First-principles data

[HISS] KNaCaSn in F-43m, No. 216: calculated electronic band gap at the HISS level = 1.23 eV, calculated difference between the lowest direct and fundamental band gaps (E_dir − Eg) in HISS = 0.47 eV
[HISS] silver selenide (Ag2Se) in P4212, No. 90: calculated electronic band gap at the HISS level = 0.90 eV, calculated difference between the lowest direct and fundamental band gaps (E_dir − Eg) in HISS = 0.67 eV; vs experimental value: Ag2Se (P212121): band gap = 0.08 eV (293 K)
[HISS] copper(I) iodide (CuI) in C2/m, No. 12: calculated electronic band gap at the HISS level = 0.77 eV, calculated difference between the lowest direct and fundamental band gaps (E_dir − Eg) in HISS = 0.00 eV; vs experimental value: CuI (γ, cubic, F-43m): band gap = 3.12 eV (direct, at low temperature)
[HISS] half-Heusler LiMgP in F-43m: calculated electronic band gap at the HISS level = 2.47 eV, calculated difference between the lowest direct and fundamental band gaps (E_dir − Eg) in HISS = 1.34 eV; vs experimental value: optical gap = 2.43 eV (taken as a direct gap, at an unstated temperature)